formula & space group & method & result & experiment \\
\hline
zircon-type VBiO4 & - & HSE06 & atomic volume 14 A^3/atom & volume = 14.63 Å³/atom (diffraction) \\
tetragonal InTlSe2 & I4/mcm & RPBE & length of lattice vector a 8.557 Å; lattice constant c 7.093 Å & a = 8.075 Å \\